LaPb2NbO6 (Amm2) (biaxially strained by -1.5% in the (001) plane) was studied in PBE, where its unit-cell edge length a equals 7.925 Å, its b lattice parameter equals 6.476 Å, its unit-cell parameter c equals 7.211 Å, its mass density equals 6.660 g/cm^3, its mean distance to the closest neighbouring atom equals 2.083 Å and its d_min(O–first shell) equals 1.826 Å.
Pb2ScNbO6 (Amm2) (+1% uniaxial strain along [100]) was studied in PBEsol, where its unit-cell edge length a equals 8.113 Å, its b lattice parameter equals 5.776 Å, its unit-cell parameter c equals 5.875 Å, its mass density equals 7.821 g/cm^3, its mean distance to the closest neighbouring atom equals 2.032 Å and its d_min(Nb–first shell) equals 1.865 Å.
Within PBEsol, GdRh3B (Pm-3m) is found to have a unit-cell edge length a of 4.163 Å, a mass density of 10.97 g/cm^3 and a mean distance to the closest neighbouring atom of 2.254 Å. As measured, it has a = 4.191 Å (cubic perovskite, powder XRD).
Mn2Au2P (Cccm) was studied in PBE, where its unit-cell edge length a equals 6.682 Å, its b lattice parameter equals 7.836 Å and its unit-cell parameter c equals 6.329 Å.
BaPtSi3 (I4mm) was studied in PBEsol, where its unit-cell edge length a equals 4.383 Å, its unit-cell parameter c equals 9.977 Å, its mass density equals 7.218 g/cm^3, its mean distance to the closest neighbouring atom equals 2.623 Å, its d_min(Si–first shell) equals 2.445 Å and its distance from Si to its farthest first-shell neighbor equals 2.597 Å. Experiment gives BaPtSi3 (I4mm) a = 4.409, c = 10.013 Å (BaNiSn3 type).
Ru5Si3 (Pbam) (-1.2% uniaxial strain along [001]) was studied in LDA, where its unit-cell edge length a equals 5.214 Å, its b lattice parameter equals 9.762 Å, its unit-cell parameter c equals 3.947 Å, its mass density equals 9.747 g/cm^3, its mean distance to the closest neighbouring atom equals 2.406 Å and its d_min(Si–first shell) equals 2.365 Å.
Within r2SCAN, Ta2Nb2CN3 (I4/mmm) (at 5 GPa) is found to have a unit-cell edge length a of 4.400 Å, a unit-cell parameter c of 8.823 Å, a mass density of 11.70 g/cm^3, a mean distance to the closest neighbouring atom of 2.182 Å, a d_min(Ta–first shell) of 2.200 Å and a distance from Ta to its farthest first-shell neighbor of 2.206 Å.
TaMoS3Se (P3m1) was studied in rev-vdW-DF2, where its unit-cell edge length a equals 3.279 Å, its unit-cell parameter c equals 12.39 Å, its mass density equals 6.505 g/cm^3, its mean distance to the closest neighbouring atom equals 2.465 Å, its d_min(Ta–first shell) equals 2.465 Å and its distance from Ta to its farthest first-shell neighbor equals 2.468 Å.
In3GaAs3Bi (Amm2) was studied in PBEsol, where its unit-cell edge length a equals 4.314 Å, its b lattice parameter equals 8.706 Å, its unit-cell parameter c equals 12.38 Å, its mass density equals 6.056 g/cm^3 and its mean distance to the closest neighbouring atom equals 2.626 Å.
Within PBE, SnGe2 (P-6m2) is found to have a unit-cell edge length a of 4.271 Å, a unit-cell parameter c of 21.17 Å, a mass density of 5.242 g/cm^3 and a mean distance to the closest neighbouring atom of 2.568 Å.
Mg7Nb4V2 (R-3m) was studied in PBE, where its unit-cell edge length a equals 5.325 Å and its unit-cell parameter c equals 29.34 Å.
Ti2NbVSi8 (Pmm2) was studied in PBE, where its unit-cell edge length a equals 3.519 Å, its b lattice parameter equals 3.581 Å, its unit-cell parameter c equals 13.54 Å, its mass density equals 4.519 g/cm^3 and its mean distance to the closest neighbouring atom equals 2.502 Å.
Within PBEsol, ScNbO4 (P-4m2) (external pressure of 6 GPa) is found to have a unit-cell edge length a of 3.449 Å, a unit-cell parameter c of 5.072 Å, a mass density of 5.556 g/cm^3 and a mean distance to the closest neighbouring atom of 1.995 Å.
Within PBE, TaNbC2 (R-3m) (-3% biaxial strain in the (0001) plane) is found to have a unit-cell edge length a of 3.072 Å, a unit-cell parameter c of 15.87 Å, a mass density of 11.44 g/cm^3, a mean distance to the closest neighbouring atom of 2.207 Å, a d_min(Ta–first shell) of 2.202 Å and a distance from Ta to its farthest first-shell neighbor of 2.202 Å.
Within PBE, VMnNiSi (F-43m) (external pressure of 16 GPa) is found to have a unit-cell edge length a of 5.573 Å, a mass density of 7.393 g/cm^3 and a mean distance to the closest neighbouring atom of 2.413 Å.
Sn2SiGeSe8 (P-1) (external pressure of 1 GPa) was studied in PBEsol, where its unit-cell edge length a equals 6.367 Å, its b lattice parameter equals 6.420 Å, its unit-cell parameter c equals 7.056 Å, its mass density equals 5.614 g/cm^3, its mean distance to the closest neighbouring atom equals 2.517 Å and its d_min(Se–first shell) equals 2.361 Å.
Within PBEsol, CuAu-ordered GaSb0.5As0.5 (P-4m2) is found to have a unit-cell edge length a of 4.178 Å, a unit-cell parameter c of 5.901 Å, a mass density of 5.420 g/cm^3, a mean distance to the closest neighbouring atom of 2.531 Å, a d_min(As–first shell) of 2.503 Å and a distance from As to its farthest first-shell neighbor of 2.503 Å.
BaB2ZrO6 (R-3) (-2% biaxial strain in the (0001) plane) was studied in PBEsol, where its unit-cell edge length a equals 5.066 Å, its unit-cell parameter c equals 17.42 Å, its mass density equals 4.454 g/cm^3, its mean distance to the closest neighbouring atom equals 1.578 Å, its d_min(O–first shell) equals 1.373 Å and its distance from O to its farthest first-shell neighbor equals 1.373 Å.
Within PBE, MgZn7O8 (Pm) (-0.8% biaxial strain in the (010) plane) is found to have a unit-cell edge length a of 7.704 Å, a b lattice parameter of 3.321 Å, a unit-cell parameter c of 7.704 Å, a mass density of 5.154 g/cm^3, a mean distance to the closest neighbouring atom of 1.993 Å and a d_min(O–first shell) of 1.977 Å.
Within PBE, WP2 (Cmc21) (+1% uniaxial strain along [010]) is found to have a unit-cell edge length a of 3.181 Å, a b lattice parameter of 11.33 Å, a unit-cell parameter c of 4.989 Å, a mass density of 9.081 g/cm^3, a mean distance to the closest neighbouring atom of 2.284 Å and a d_min(P–first shell) of 2.174 Å. In experiments on WP2 (Cmc21), a = 3.165, b = 11.16, c = 4.973 Å (diffraction, on the paper's own axes). In experiments on unstrained WP2 (MoP2 type, Cmc21), the density is 9.17 g/cm³.
RhCo3 (Cmmm) was studied in PBE, where its unit-cell edge length a equals 5.148 Å, its b lattice parameter equals 7.190 Å, its unit-cell parameter c equals 2.593 Å, its mass density equals 9.679 g/cm^3, its mean distance to the closest neighbouring atom equals 2.563 Å and its d_min(Rh–any atom) equals 2.563 Å.
Y2ScInN4 (R3m) was studied in PBE, where its unit-cell edge length a equals 3.387 Å, its unit-cell parameter c equals 32.60 Å, its mass density equals 6.054 g/cm^3, its mean distance to the closest neighbouring atom equals 2.359 Å, its d_min(In–first shell) equals 2.366 Å and its distance from In to its farthest first-shell neighbor equals 2.397 Å.
Within PBEsol, Hf2Zr5CN6 (Cm) is found to have a unit-cell edge length a of 14.05 Å, a b lattice parameter of 3.218 Å, a unit-cell parameter c of 7.891 Å, a mass density of 9.129 g/cm^3, a mean distance to the closest neighbouring atom of 2.249 Å and a conventional-cell β of 112.0 deg.
Within PBE, Pd2InSb (Pmma) (biaxially strained by -1% in the (010) plane) is found to have a unit-cell edge length a of 5.570 Å, a b lattice parameter of 4.220 Å, a unit-cell parameter c of 7.037 Å, a mass density of 9.024 g/cm^3, a mean distance to the closest neighbouring atom of 2.751 Å and a d_min(Sb–first shell) of 2.734 Å.